Relaxed structures from a DFT study of interstitial Ar in GeO2 (P42/mnm)

They can include metastable forms and reference structures, such as a clean host or a free molecule. Learned potentials proposed many of the starting structures, and made any amorphous part.

A periodic cell (ArGe78O156, charge +1, atomic moments summing to 1 μB), relaxed in r2SCAN:
235
Lattice="0 13.235 2.8701 -13.235 0 2.8701 8.8233 4.4117 11.4803" pbc="T T T"
O -0.903 0.835 1.436
O -5.242 0.879 1.429
Ge -2.221 2.229 1.434
O -0.885 5.295 1.437
O 1.377 1.332 2.809
O -7.313 1.421 2.869
O -3.063 1.357 2.87
O -5.713 3.114 2.869
O -1.341 3.07 2.863
Ge -8.783 4.443 2.869
Ge -4.388 4.434 2.872
Ge -0.022 4.448 2.884
O -7.452 5.763 2.867
O -3.064 5.767 2.872
O 1.339 5.777 2.88
O -5.759 7.468 2.868
O -1.37 7.471 2.873
Ge -0.041 8.79 2.872
O -3.108 10.123 2.871
O -9.478 1.042 4.321
Ge -2.2 2.212 4.305
Ge 2.188 2.201 4.301
Ge -6.546 2.269 4.335
Ge -11.025 2.358 4.33
O 0.842 3.549 4.298
O -7.938 3.568 4.312
O -3.532 3.567 4.311
O -12.373 3.655 4.33
O -9.666 5.278 4.309
O -5.248 5.281 4.316
O -0.87 5.278 4.321
Ge -11.029 6.617 4.305
Ge -6.595 6.606 4.314
Ge -2.218 6.618 4.316
Ge 2.205 6.616 4.311
O -7.938 7.938 4.303
O -3.566 7.948 4.311
O 0.843 7.957 4.313
O -9.687 9.575 4.279
O -5.28 9.661 4.315
O -0.886 9.665 4.314
Ge -6.603 11.006 4.307
Ge -2.275 10.969 4.337
O 0.656 12.204 4.32
O -3.58 12.358 4.312
O -1.34 3.063 5.744
O 3.052 3.063 5.732
Ge -8.801 4.432 5.749
Ge 0 4.406 5.748
O 1.344 5.749 5.739
O -7.454 5.752 5.749
O -10.165 7.461 5.742
Ge -8.797 8.776 5.742
O -11.916 10.105 5.74
O -7.482 10.159 5.743
O -9.928 11.47 5.74
O -5.765 11.891 5.743
Ar -11.018 13.23 5.735
Ge -4.405 13.243 5.744
Ge -0.022 13.206 5.734
Ge -8.548 13.379 5.739
O -10.177 3.113 5.771
O -5.724 3.096 5.768
Ge -4.382 4.424 5.753
O -3.056 5.76 5.757
O -5.752 7.461 5.755
O -1.361 7.471 5.75
O 3.065 7.458 5.753
Ge -4.424 8.793 5.752
Ge -0.024 8.801 5.75
O -3.097 10.138 5.769
O 1.346 10.125 5.769
O -1.41 11.878 5.752
Ge -6.602 2.213 7.185
O 0.857 3.549 7.18
O 5.252 3.54 7.169
O -7.958 3.554 7.179
O -3.536 3.554 7.189
O -9.67 5.282 7.18
O -5.251 5.271 7.192
O -0.858 5.269 7.184
O 3.549 5.264 7.176
Ge -6.601 6.598 7.195
Ge -2.201 6.613 7.196
Ge 2.2 6.607 7.175
O -7.94 7.938 7.183
O -3.555 7.948 7.189
O 0.844 7.946 7.181
O -9.69 9.577 7.201
O -5.275 9.664 7.183
O -0.869 9.676 7.18
O 3.563 9.689 7.16
Ge -11.038 10.876 7.198
Ge -6.601 11.01 7.176
Ge -2.221 11.023 7.189
Ge 2.215 11.039 7.164
O -7.925 12.404 7.173
O -3.566 12.371 7.182
O 0.854 12.373 7.162
O -5.243 14.117 7.182
O -0.848 14.097 7.16
O -10.206 11.907 8.544
O -5.756 3.066 8.62
O -1.339 3.067 8.62
O 3.052 3.063 8.611
Ge -8.829 4.407 8.61
Ge -4.402 4.402 8.623
Ge 0.004 4.412 8.616
Ge 4.406 4.405 8.605
O -7.465 5.744 8.626
O -3.059 5.746 8.629
O 1.351 5.753 8.614
O 5.759 5.755 8.613
O -5.752 7.466 8.626
O -1.351 7.474 8.626
O 3.067 7.481 8.599
Ge -8.803 8.786 8.623
Ge -4.407 8.811 8.616
Ge 0.001 8.823 8.61
Ge 4.407 8.836 8.603
O -7.486 10.174 8.6
O -3.067 10.166 8.621
O 1.352 10.172 8.594
O -5.759 11.891 8.607
O -1.352 11.893 8.606
O 3.059 11.9 8.591
Ge -4.406 13.24 8.615
Ge -0.005 13.234 8.604
Ge 4.403 13.244 8.599
Ge -8.805 13.27 8.601
O -7.413 14.593 8.62
O -3.053 14.583 8.61
O 1.339 14.578 8.601
O 3.567 5.275 10.038
Ge 2.222 6.623 10.03
Ge 6.601 6.637 10.045
O 0.869 7.97 10.041
O 5.275 7.983 10.037
O -5.28 9.686 10.033
O -0.844 9.7 10.039
O 3.555 9.7 10.031
Ge -6.627 11.04 10.034
Ge -2.2 11.039 10.045
Ge 2.2 11.034 10.025
O -7.984 12.381 10.026
O -3.549 12.381 10.045
O 0.857 12.377 10.036
O 5.252 12.376 10.029
O -9.686 14.103 10.028
O -0.857 14.096 10.04
O 3.536 14.092 10.032
Ge -2.201 15.439 10.049
Ge 2.201 15.442 10.041
O -3.548 3.543 10.063
O 0.848 3.549 10.06
O -5.25 5.265 10.065
O -0.854 5.274 10.058
Ge -6.608 6.606 10.057
Ge -2.215 6.608 10.056
O -7.955 7.96 10.057
O -3.563 7.956 10.06
O -5.252 14.105 10.052
Ge -4.429 4.377 11.49
Ge 0.023 4.442 11.486
Ge 4.406 4.405 11.476
O -3.027 5.739 11.546
O 1.413 5.768 11.468
O 5.765 5.757 11.478
O -5.75 7.473 11.49
O -1.349 7.523 11.451
O 3.097 7.509 11.45
O 7.481 7.488 11.478
Ge 0.023 8.845 11.47
Ge -4.432 8.859 11.468
Ge 4.424 8.854 11.468
O -7.483 10.18 11.464
O -3.065 10.187 11.467
O 1.361 10.175 11.47
O 5.753 10.186 11.466
O -5.77 11.902 11.464
O -1.344 11.896 11.482
O 3.057 11.887 11.464
O 7.455 11.894 11.472
Ge -4.406 13.239 11.48
Ge -0.001 13.24 11.472
Ge 4.383 13.223 11.467
O -7.479 14.58 11.471
O -3.052 14.583 11.489
O 1.34 14.583 11.477
O 5.725 14.551 11.454
O -5.311 5.245 12.916
O -0.649 5.452 12.897
Ge 2.277 6.681 12.883
Ge -2.199 6.769 12.893
O 0.886 7.981 12.906
O 5.281 7.987 12.905
O -3.547 8.066 12.89
O -5.294 9.708 12.907
O -0.843 9.689 12.908
O 3.567 9.699 12.909
Ge -6.633 11.048 12.896
Ge -2.206 11.029 12.909
Ge 2.22 11.027 12.904
Ge 6.597 11.04 12.907
O -3.565 12.363 12.91
O 0.87 12.368 12.9
O 5.25 12.366 12.905
O -5.277 14.092 12.912
O -0.842 14.097 12.922
O 3.533 14.08 12.91
O 7.938 14.078 12.909
Ge -6.633 15.434 12.906
Ge -2.187 15.445 12.919
Ge 2.199 15.435 12.916
Ge 6.549 15.379 12.886
O 5.244 16.765 12.909
Ge -4.438 8.868 14.348
O -3.07 10.184 14.349
O -1.339 11.868 14.34
Ge -4.435 13.214 14.341
Ge 0.023 13.197 14.336
Ge 4.389 13.213 14.348
O -3.059 14.533 14.319
O -5.821 16.289 14.341
O -3.305 6.161 14.352
O -1.323 7.541 14.351
O 1.34 14.578 14.359
O 7.318 16.23 14.352
O -1.377 16.313 14.414
O 3.061 16.291 14.351
Ge 8.553 17.511 14.351
O -3.568 12.368 15.781
Ge -2.212 15.284 15.76
O -3.756 16.608 15.771
O 0.902 16.813 15.787

A periodic cell (ArGe32O64), relaxed in r2SCAN with forces of up to 0.12 eV/Å left:
97
Lattice="0 8.8233 -5.7402 8.8233 0 -5.7402 -8.8233 0 -5.7402" pbc="T T T"
O 0.868 7.974 -15.834
Ge -0.014 4.463 -14.367
O 1.339 5.794 -14.362
O -1.345 7.463 -14.362
Ge 0.013 8.806 -14.365
O 0.862 3.674 -12.941
O -0.865 5.295 -12.912
Ge -2.198 6.613 -12.917
Ge 2.216 6.622 -12.913
O -3.517 7.97 -12.936
O 0.868 7.963 -12.921
O 5.248 7.97 -12.924
O -1.341 3.091 -11.49
O 3.062 3.102 -11.462
Ge -0.004 4.447 -11.465
O -3.068 5.737 -11.489
O 1.352 5.785 -11.473
O 5.737 5.753 -11.486
O -1.359 7.486 -11.483
O 3.07 7.486 -11.476
O 7.359 7.481 -11.456
Ge 0.003 8.817 -11.485
Ge 8.667 8.782 -11.487
O 1.035 1.731 -11.422
O -5.446 7.089 -11.42
Ge -2.173 2.224 -10.06
O 5.291 3.544 -10.061
Ge -2.235 6.604 -10.06
O -0.888 0.832 -10.036
Ge 2.149 2.252 -10.043
O -3.534 3.527 -10.041
O 0.878 3.663 -10.006
O -5.286 5.163 -10.005
O -0.874 5.301 -10.04
O 3.57 5.273 -10.036
Ge -6.56 6.573 -10.04
Ge 2.226 6.631 -10.033
Ge 6.569 6.604 -10.031
O -3.521 7.995 -10.037
O 0.858 7.956 -10.045
O 5.239 7.958 -10.035
O -2.954 1.332 -8.652
O -1.453 7.495 -8.651
Ge 4.402 0.02 -8.624
Ge -4.366 0.06 -8.616
O 1.338 1.351 -8.613
O 3.075 3.033 -8.624
O -5.787 3.098 -8.623
O -1.317 3.085 -8.617
O 7.489 3.087 -8.599
Ge -4.394 4.382 -8.598
Ge -0.014 4.445 -8.598
Ge 4.43 4.362 -8.627
O -3.091 5.744 -8.617
O 1.377 5.731 -8.62
O 5.748 5.742 -8.598
O -5.746 7.477 -8.612
O 3.059 7.486 -8.563
Ge -0.044 8.769 -8.616
O -0.833 0.858 -7.185
O 3.547 0.865 -7.182
O -4.884 1.177 -7.239
Ge -2.172 2.213 -7.194
Ge 2.199 2.206 -7.173
Ge 6.612 2.215 -7.178
Ge -6.66 2.367 -7.173
O 5.279 3.532 -7.172
O -3.528 3.551 -7.168
O 0.867 3.568 -7.175
O 3.552 5.151 -7.203
O -5.276 5.26 -7.175
O -0.881 5.277 -7.168
Ge 2.253 6.459 -7.17
Ge -2.236 6.615 -7.193
O 0.478 7.659 -7.235
Ar -6.609 0.002 -6.458
Ge -4.249 0.049 -5.747
Ge 4.411 0.011 -5.744
O -2.942 1.348 -5.717
O 1.344 1.341 -5.737
O 5.773 1.343 -5.743
O 3.063 3.043 -5.734
O -1.323 3.075 -5.747
Ge -4.404 4.421 -5.741
Ge -0.006 4.407 -5.74
Ge 4.417 4.382 -5.724
O 1.35 5.725 -5.721
O -5.274 0.854 -4.355
O -0.824 0.871 -4.295
O 3.556 0.873 -4.305
Ge -2.154 2.224 -4.291
Ge 2.188 2.197 -4.295
O 0.844 3.553 -4.295
O -0.877 5.284 -4.319
O -3.065 1.365 -2.883
O 1.356 1.341 -2.824
O -0.895 0.859 -1.456

A periodic cell (ArGe32O64, charge +2), relaxed in HSE06 with forces of up to 0.11 eV/Å left:
97
Lattice="0 8.8233 -5.7402 8.8233 0 -5.7402 -8.8233 0 -5.7402" pbc="T T T"
O 0.757 7.881 -15.785
Ge 0.027 4.412 -14.292
O -1.376 7.457 -14.326
O 3.052 7.484 -14.338
Ge -0.006 8.789 -14.336
Ge 4.424 8.819 -14.319
O -0.86 5.281 -12.878
Ge -2.191 6.637 -12.875
Ge 2.214 6.612 -12.89
O 5.268 7.916 -12.901
O -3.583 7.985 -12.891
O 0.854 7.955 -12.911
O 1.008 3.794 -12.789
O -1.255 3.011 -11.46
Ge -4.386 4.417 -11.459
O -3.047 5.775 -11.46
O -5.807 7.541 -11.455
O -1.371 7.485 -11.461
O 3.079 7.463 -11.457
Ge 8.496 8.521 -11.469
Ge -0.006 8.791 -11.468
Ge 4.439 8.788 -11.461
O 3.114 3.094 -11.356
Ge 4.47 4.437 -11.421
Ge 0.012 4.477 -11.431
O 5.738 5.703 -11.444
O 1.381 5.787 -11.427
O 7.321 7.292 -11.449
O -0.87 0.786 -10.053
O -3.501 3.573 -10.052
Ge -2.22 6.612 -10.057
O 0.777 7.841 -10.063
Ge -2.189 2.204 -10.032
O 0.926 3.543 -9.993
O 5.286 3.549 -9.981
O -0.843 5.246 -10.002
O -5.228 5.291 -10.044
O 3.581 5.256 -9.983
Ge 6.566 6.538 -9.96
Ge -6.609 6.603 -10.025
Ge 2.223 6.613 -10.008
O 5.264 7.926 -10.008
O -3.575 7.973 -10.026
Ge 2.393 2.416 -9.781
O -5.663 3.103 -8.759
Ge -4.408 0.016 -8.592
O -3.04 1.347 -8.598
O 5.781 1.346 -8.573
O 1.411 1.376 -8.589
O -1.322 3.036 -8.594
Ge -4.346 4.444 -8.632
Ge 0.016 4.394 -8.558
O -3.068 5.732 -8.619
O 1.372 5.733 -8.568
O -7.451 5.76 -8.597
O -1.411 7.389 -8.592
O 3.036 7.498 -8.57
Ge -0.093 8.646 -8.623
O 7.52 3.036 -8.549
Ge 4.481 4.452 -8.537
O 5.769 5.755 -8.541
O 3.15 3.139 -8.411
O -0.835 0.842 -7.169
O -5.246 0.974 -7.163
Ge -2.188 2.188 -7.156
Ge -6.285 2.619 -7.222
O -3.584 3.524 -7.158
O -5.275 5.202 -7.16
Ge -2.281 6.502 -7.18
O 3.584 0.84 -7.144
Ge 2.203 2.161 -7.105
Ge 6.639 2.194 -7.14
O 0.859 3.53 -7.129
O 5.323 3.576 -7.12
O -0.872 5.231 -7.139
O 3.602 5.306 -7.122
Ge 2.214 6.595 -7.141
O 0.757 7.874 -7.131
Ge -4.385 0.034 -5.72
O 1.357 1.299 -5.743
O 5.795 1.332 -5.718
O -3.042 1.351 -5.711
O -1.342 3.038 -5.705
O 3.076 3.054 -5.735
Ge 0.011 4.375 -5.691
O 1.369 5.731 -5.706
Ar -7.39 1.109 -5.64
Ge 2.24 2.169 -4.383
O -0.863 0.808 -4.274
O 3.62 0.863 -4.318
Ge -2.179 2.19 -4.26
O 0.876 3.5 -4.256
O -0.855 5.228 -4.256
O -5.23 0.941 -4.25
O 1.474 0.946 -3.139
O 1.088 1.895 -2.203
O -0.934 0.703 -1.405

A periodic cell (ArGe32O64, charge +1, net moment 1 μB), relaxed in HSE06 with forces of up to 0.19 eV/Å left:
97
Lattice="0 8.8233 -5.7402 8.8233 0 -5.7402 -8.8233 0 -5.7402" pbc="T T T"
O 0.663 7.811 -15.77
Ge -0.017 4.443 -14.356
Ge -0.004 8.796 -14.359
O 1.357 5.744 -14.331
O -1.406 7.477 -14.337
O 0.864 3.655 -12.937
O -0.864 5.296 -12.911
Ge -2.202 6.617 -12.903
Ge 2.224 6.638 -12.918
O -3.528 7.998 -12.902
O 0.858 7.967 -12.921
O 5.231 7.957 -12.934
O 1.151 1.749 -11.48
O -1.337 3.074 -11.48
O 3.089 3.13 -11.48
Ge 4.431 4.437 -11.481
Ge -0.003 4.46 -11.48
O -3.067 5.759 -11.481
O 1.365 5.791 -11.481
O -5.549 7.066 -11.481
O 7.314 7.429 -11.48
O -1.358 7.499 -11.481
O 3.063 7.492 -11.481
Ge 8.551 8.682 -11.481
Ar -6.6 8.816 -11.487
O -0.877 0.836 -10.057
Ge -2.201 2.216 -10.06
O -0.864 5.296 -10.05
Ge -2.203 6.617 -10.059
O -3.528 7.998 -10.059
Ge 2.206 2.359 -10.02
O -3.54 3.536 -10.049
O 5.294 3.558 -10.043
O 0.864 3.655 -10.024
O -5.269 5.176 -10.023
O 3.573 5.281 -10.035
Ge -6.613 6.469 -10.019
Ge 2.224 6.638 -10.043
Ge 6.555 6.583 -10.007
O 0.858 7.967 -10.04
O 5.23 7.957 -10.027
O 1.385 1.34 -8.668
O -5.789 7.49 -8.669
Ge -4.398 0.039 -8.602
Ge 4.425 0.038 -8.619
O -2.994 1.357 -8.625
O -5.761 3.09 -8.628
O -1.322 3.085 -8.641
O 3.062 3.09 -8.593
O 7.501 3.085 -8.58
Ge -4.387 4.39 -8.604
Ge -0.017 4.442 -8.605
Ge 4.436 4.39 -8.617
O -3.082 5.748 -8.64
O 1.358 5.743 -8.63
O 5.741 5.748 -8.581
O -1.408 7.478 -8.625
O 3.034 7.49 -8.551
Ge -0.005 8.795 -8.602
O -0.81 0.877 -7.193
O 3.562 0.866 -7.182
O -5.059 1.03 -7.193
Ge 2.196 2.196 -7.18
Ge 6.622 2.215 -7.16
Ge -2.133 2.253 -7.214
Ge -6.617 2.361 -7.2
O 5.283 3.536 -7.172
O -3.529 3.558 -7.178
O 0.847 3.553 -7.187
O 3.554 5.175 -7.198
O -5.251 5.281 -7.187
O -0.874 5.276 -7.179
Ge 2.21 6.467 -7.201
Ge -2.268 6.583 -7.214
O 0.658 7.807 -7.193
Ge 0.014 0.003 -5.74
Ge 4.407 0.007 -5.741
Ge -4.123 0.161 -5.74
O 1.359 1.342 -5.74
O 5.777 1.333 -5.74
O -2.89 1.407 -5.74
O 3.054 3.04 -5.74
O -1.318 3.095 -5.741
Ge -0.012 4.397 -5.74
Ge 4.423 4.37 -5.74
O -3.083 5.741 -5.74
O 1.328 5.701 -5.74
O -0.81 0.877 -4.287
O 3.562 0.866 -4.3
O -5.062 1.027 -4.289
Ge 2.196 2.196 -4.3
Ge -2.133 2.253 -4.267
O 0.847 3.552 -4.294
O -0.874 5.276 -4.302
O -2.995 1.357 -2.856
O 1.386 1.34 -2.812
O -0.876 0.837 -1.424

A periodic cell (ArGe32O64), relaxed in HSE06 with forces of up to 0.14 eV/Å left:
97
Lattice="0 8.8233 -5.7402 8.8233 0 -5.7402 -8.8233 0 -5.7402" pbc="T T T"
O 0.436 7.7 -15.73
Ge -0.07 8.768 -14.355
O -1.483 7.489 -14.309
O 0.869 3.689 -12.96
O -0.879 5.31 -12.927
Ge -2.247 6.606 -12.899
Ge 2.221 6.635 -12.94
O -3.539 7.996 -12.903
O 0.848 7.964 -12.929
O 5.232 7.962 -12.931
O 1.075 1.774 -11.539
O -1.352 3.095 -11.478
O 3.076 3.106 -11.485
Ge 4.415 4.421 -11.481
Ge -0.021 4.466 -11.506
O -3.065 5.731 -11.479
O 5.726 5.748 -11.479
O 1.349 5.798 -11.493
O -5.498 7.054 -11.538
O -1.36 7.481 -11.48
O 3.06 7.484 -11.493
O 7.326 7.461 -11.506
Ge 8.625 8.73 -11.463
Ge 0.006 8.815 -11.478
Ge 2.105 2.406 -10.065
Ge -6.526 6.423 -10.064
Ge 2.213 6.627 -10.05
O -0.902 0.873 -10.042
Ge -2.216 2.212 -10.047
O -3.544 3.524 -10.049
O 5.297 3.557 -10.05
O 0.838 3.705 -10.021
O -5.256 5.123 -10.021
O -0.873 5.303 -10.049
O 3.548 5.26 -10.048
Ge -2.2 6.614 -10.047
Ge 6.563 6.601 -10.023
O -3.513 7.951 -10.043
O 0.863 7.969 -10.035
O 5.231 7.97 -10.035
O 1.349 1.368 -8.666
O -5.765 7.459 -8.666
Ge -4.43 0.018 -8.588
O -3.057 1.364 -8.597
O -5.758 3.03 -8.597
O -1.34 3.086 -8.624
O 3.031 3.082 -8.626
Ge -4.391 4.353 -8.591
Ge 4.422 4.374 -8.629
Ge -0.026 4.475 -8.591
Ge 8.808 4.452 -8.629
O -7.449 5.744 -8.624
O -3.076 5.741 -8.623
O 5.719 5.743 -8.601
O 1.341 5.796 -8.597
O -1.359 7.462 -8.597
O 3.064 7.468 -8.599
Ge 0.013 8.808 -8.588
O -0.824 0.864 -7.191
O 3.561 0.862 -7.189
Ge -2.147 2.231 -7.198
Ge 2.187 2.192 -7.199
Ge 6.654 2.22 -7.16
Ge -6.677 2.276 -7.173
O -3.536 3.545 -7.164
O 5.285 3.516 -7.187
O 0.841 3.564 -7.191
O 3.538 5.137 -7.22
O -5.258 5.261 -7.19
O -0.881 5.281 -7.165
Ge -2.268 6.596 -7.196
Ge 2.26 6.551 -7.174
O -5.253 0.857 -7.122
O 0.838 7.97 -7.122
O 1.347 1.342 -5.752
O -2.915 1.366 -5.767
O 3.058 3.029 -5.752
Ge 4.427 4.361 -5.765
Ge 4.402 0.011 -5.737
Ge -4.215 0.098 -5.723
O 5.768 1.346 -5.739
O -1.319 3.078 -5.739
Ge -0.007 4.405 -5.741
O 1.331 5.718 -5.746
Ar -6.617 0.006 -5.025
O -0.823 0.857 -4.296
O 3.544 0.858 -4.295
Ge -2.156 2.226 -4.282
Ge 2.194 2.199 -4.31
O 0.859 3.565 -4.308
O -0.889 5.269 -4.31
O -4.844 1.125 -4.249
Ge -4.345 0.058 -2.874
O 1.343 1.358 -2.859
O -1.311 3.084 -2.861
O -2.931 1.336 -2.827
O -0.877 0.83 -1.423

A periodic cell (ArGe32O64, charge +2), relaxed in DD-RSH-CAM with forces of up to 0.18 eV/Å left:
97
Lattice="0 8.8233 -5.7402 8.8233 0 -5.7402 -8.8233 0 -5.7402" pbc="T T T"
O 0.753 7.884 -15.783
Ge 0.028 4.412 -14.292
O -1.381 7.446 -14.325
O 3.051 7.479 -14.339
Ge -0.014 8.782 -14.336
Ge 4.424 8.82 -14.319
O -0.858 5.277 -12.878
Ge -2.189 6.632 -12.875
Ge 2.215 6.614 -12.891
O 5.267 7.919 -12.901
O -3.584 7.99 -12.891
O 0.851 7.959 -12.912
O 1.001 3.793 -12.789
O -1.264 3.01 -11.457
Ge -4.384 4.419 -11.459
O -3.044 5.779 -11.458
O -5.807 7.534 -11.455
O -1.37 7.476 -11.462
O 3.077 7.46 -11.457
Ge 8.493 8.515 -11.47
Ge -0.007 8.79 -11.469
Ge 4.437 8.788 -11.461
O 3.109 3.092 -11.36
Ge 4.472 4.439 -11.421
Ge 0.017 4.478 -11.432
O 5.738 5.706 -11.444
O 1.382 5.793 -11.428
O 7.319 7.289 -11.45
O -0.873 0.775 -10.053
O -3.506 3.575 -10.051
Ge -2.219 6.612 -10.056
O 0.781 7.852 -10.062
Ge -2.192 2.204 -10.032
O 0.931 3.55 -9.99
O 5.284 3.554 -9.983
O -0.837 5.242 -10.004
O -5.226 5.285 -10.044
O 3.584 5.253 -9.984
Ge 6.563 6.538 -9.962
Ge -6.609 6.601 -10.025
Ge 2.221 6.614 -10.009
O 5.263 7.93 -10.009
O -3.575 7.978 -10.025
Ge 2.394 2.418 -9.777
O -5.666 3.103 -8.754
Ge -4.407 0.016 -8.591
O -3.039 1.352 -8.597
O 1.418 1.386 -8.586
O 5.784 1.35 -8.573
O -1.323 3.031 -8.595
Ge -4.346 4.444 -8.632
Ge 0.017 4.395 -8.557
O -3.066 5.734 -8.618
O 1.374 5.739 -8.568
O -7.449 5.764 -8.596
O -1.411 7.384 -8.594
O 3.034 7.494 -8.57
Ge -0.095 8.645 -8.625
O 7.519 3.031 -8.549
Ge 4.481 4.452 -8.537
O 5.769 5.757 -8.543
O 3.153 3.137 -8.412
O -0.836 0.835 -7.17
O -5.241 0.971 -7.162
Ge -2.188 2.189 -7.157
Ge -6.285 2.617 -7.222
O -3.581 3.532 -7.157
O -5.269 5.203 -7.159
Ge -2.282 6.502 -7.18
O 3.588 0.835 -7.144
Ge 2.205 2.164 -7.104
Ge 6.638 2.194 -7.14
O 0.858 3.538 -7.127
O 5.319 3.581 -7.12
O -0.872 5.227 -7.139
O 3.603 5.3 -7.122
Ge 2.214 6.594 -7.141
O 0.753 7.877 -7.134
Ge -4.381 0.035 -5.72
O 1.359 1.306 -5.745
O 5.796 1.338 -5.718
O -3.04 1.355 -5.712
O -1.342 3.031 -5.704
O 3.076 3.047 -5.735
Ge 0.01 4.374 -5.691
O 1.37 5.737 -5.705
Ar -7.392 1.108 -5.633
Ge 2.242 2.17 -4.386
O -0.867 0.797 -4.277
O 3.618 0.857 -4.316
Ge -2.18 2.189 -4.259
O 0.876 3.506 -4.257
O -0.854 5.223 -4.256
O -5.226 0.94 -4.249
O 1.455 0.97 -3.147
O 1.102 1.89 -2.198
O -0.929 0.701 -1.404

A periodic cell (ArGe32O64, charge +1, net moment 1 μB), relaxed in DD-RSH-CAM with forces of up to 0.11 eV/Å left:
97
Lattice="0 8.8233 -5.7402 8.8233 0 -5.7402 -8.8233 0 -5.7402" pbc="T T T"
O 0.708 7.878 -15.783
Ge -0.003 8.814 -14.359
Ge -0.032 4.437 -14.344
O 1.332 5.741 -14.309
O -1.405 7.486 -14.332
O 0.838 3.632 -12.925
O -0.871 5.294 -12.905
Ge -2.218 6.624 -12.903
Ge 2.217 6.643 -12.91
O -3.56 8.03 -12.879
O 0.852 7.975 -12.92
O 5.227 7.972 -12.937
O 1.225 1.608 -11.48
O -1.355 3.069 -11.481
O 3.064 3.15 -11.48
Ge -0.013 4.451 -11.481
Ge 4.416 4.452 -11.481
O -3.076 5.756 -11.481
O 1.364 5.795 -11.48
O 5.745 5.766 -11.48
O -5.486 6.81 -11.479
O -1.377 7.502 -11.481
O 3.058 7.494 -11.48
O 7.352 7.465 -11.48
Ar -6.36 8.591 -11.487
Ge 8.628 8.746 -11.481
Ge -2.198 2.205 -10.062
O -0.871 5.294 -10.057
Ge -2.218 6.624 -10.058
Ge 2.217 6.644 -10.051
O -3.559 8.03 -10.082
O -0.876 0.852 -10.049
Ge 2.178 2.327 -10.049
O -3.54 3.529 -10.04
O 0.838 3.632 -10.036
O 5.294 3.572 -10.048
O -5.293 5.114 -10.007
O 3.572 5.288 -10.035
Ge -6.633 6.405 -9.988
Ge 6.568 6.61 -10.015
O 0.852 7.975 -10.041
O 5.226 7.972 -10.023
O 1.374 1.35 -8.653
O 1.332 5.741 -8.652
O -5.798 7.464 -8.685
Ge -4.396 0.056 -8.598
Ge 4.427 0.055 -8.623
O -2.988 1.369 -8.616
O -5.787 3.082 -8.608
O -1.33 3.092 -8.643
O 3.036 3.081 -8.614
O 7.493 3.092 -8.578
Ge -4.394 4.376 -8.594
Ge -0.032 4.437 -8.617
Ge 4.429 4.376 -8.627
O -3.088 5.768 -8.638
O 5.735 5.768 -8.583
O -1.406 7.486 -8.63
Ge -0.003 8.814 -8.602
O 3.025 7.463 -8.535
O -0.811 0.883 -7.189
O 3.557 0.862 -7.188
O -5.054 1.078 -7.204
Ge 2.193 2.205 -7.185
Ge 6.625 2.205 -7.159
Ge -6.645 2.328 -7.172
Ge -2.119 2.276 -7.219
O 5.283 3.529 -7.18
O -3.529 3.573 -7.173
O 0.842 3.573 -7.188
O 3.532 5.114 -7.215
O -5.252 5.288 -7.186
O -0.874 5.283 -7.187
Ge 2.191 6.403 -7.233
Ge -2.256 6.61 -7.206
O 0.704 7.877 -7.179
Ge 0.012 0.012 -5.74
Ge 4.404 0.013 -5.74
Ge -4.102 0.271 -5.74
O 5.768 1.337 -5.74
O 1.356 1.355 -5.74
O -2.856 1.454 -5.74
O 3.057 3.028 -5.74
O -1.314 3.113 -5.741
Ge 4.433 4.33 -5.74
Ge -0.026 4.407 -5.74
O 1.295 5.722 -5.74
O -0.811 0.883 -4.292
O 3.557 0.862 -4.293
O -5.057 1.074 -4.278
Ge 2.192 2.205 -4.295
Ge -2.119 2.276 -4.261
O 0.842 3.573 -4.293
O -0.874 5.283 -4.295
O -2.989 1.369 -2.865
O 1.375 1.35 -2.827
O -0.877 0.852 -1.432
